First-principles data

Task: estimate the r2SCAN result for HgZn6Se7 in R3m.
Answer: average volume per atom 24 Å3/atom

Task: estimate the r2SCAN result for ZnMn2TiO6 in R3.
Answer: average volume per atom 10 Å3/atom

Q: What does PBEsol give for V3Al in P4/mmm?
A: The average volume per atom is 14 Å3/atom.

Task: estimate the PBEsol result for Ru5Rh in C2/m (+2.4% biaxial strain in the (001) plane).
Answer: average volume per atom 14 Å3/atom

Q: What does MACE-MPA-0 (machine-learned potential) give for Nb2Mo2CN3 in P3m1 (-2.4% uniaxial strain along [0001])?
A: The average volume per atom is 11 Å3/atom.

Task: estimate the PET-OMAD-S (machine-learned potential) result for AlAg5Zn2 in I4/mmm.
Answer: average volume per atom 16 Å3/atom

Task: estimate the HSE06+D3 result for C5H4N2O3Se2 in P-1 (at a pressure of 2 GPa).
Answer: average volume per atom 11 Å3/atom

Q: What does PBEsol+D3(BJ) give for tetradymite (Bi2Te2S)?
A: The average volume per atom is 29 Å3/atom.
Measurements on it find a volume of 32.48 Å³/atom (diffraction).

Q: What does PET-OMat-S (machine-learned potential) give for NiZnC4N4 in P4_2/mcm (at a pressure of 3 GPa) (remark: doubtful: it relaxed to a cell whose proportions differ from the given one's by over 8%)?
A: The average volume per atom is 16 Å3/atom.

Q: What does HSE06 give for Pb2Zr3O8 in C2/m (+0.5% biaxial strain in the (010) plane)?
A: The average volume per atom is 16 Å3/atom.

Q: What does r2SCAN give for Pt2PdFe3 in P3m1?
A: The average volume per atom is 14 Å3/atom.

Q: What does r2SCAN give for NiAl3 in Pmmm?
A: The average volume per atom is 14 Å3/atom.

Task: estimate the PBEsol result for B2 CuTi in Pm-3m.
Answer: average volume per atom 14 Å3/atom
When CuTi (P4/mmm) is measured, the volume is 14.08 Å³/atom (diffraction).

Q: What does r2SCAN+D3(BJ) give for C6H9N3S2 in P2_1 ((001) in-plane biaxial strain of +1.2%)?
A: The average volume per atom is 12 Å3/atom.

Task: estimate the r2SCAN result for magnesium indium oxide in Cmce.
Answer: average volume per atom 12 Å3/atom

Task: estimate the PBEsol result for Nb3Au2 in I4/mmm (-1% biaxial strain in the (001) plane).
Answer: average volume per atom 17 Å3/atom
When unstrained Nb3Au2 (I4/mmm) is measured, the volume is 17.34 Å³/atom (diffraction).

Task: estimate the CHGNet 0.3.0 (machine-learned potential) result for UIr2Ge2 in I4/mmm ((001) in-plane biaxial strain of +1%) (remark: not the ground state).
Answer: average volume per atom 18 Å3/atom

Task: estimate the SOGGA11 result for gamma''-NbNi3 in I4/mmm.
Answer: average volume per atom 13 Å3/atom
When it is measured, the volume is 12.14 Å³/atom (diffraction).

Q: What does WC give for SrZn2Te3 in P-3m1?
A: The average volume per atom is 27 Å3/atom.

Task: estimate the optPBE-vdW result for Pd2AlPb3 in Fmm2.
Answer: average volume per atom 23 Å3/atom

Task: estimate the HSEsol result for AlMo5 in Cmmm ((010) in-plane biaxial strain of -0.75%).
Answer: average volume per atom 15 Å3/atom

Q: What does PBEsol give for Ti2Fe2RhPdAl2 in P-4m2?
A: The average volume per atom is 13 Å3/atom.

Task: estimate the r2SCAN+D3(BJ) result for InB7P6As2 in P3m1 ((0001) in-plane biaxial strain of -1.6%).
Answer: average volume per atom 13 Å3/atom

Task: estimate the LDA result for Ti3Co3Si2Ge in P-6.
Answer: average volume per atom 13 Å3/atom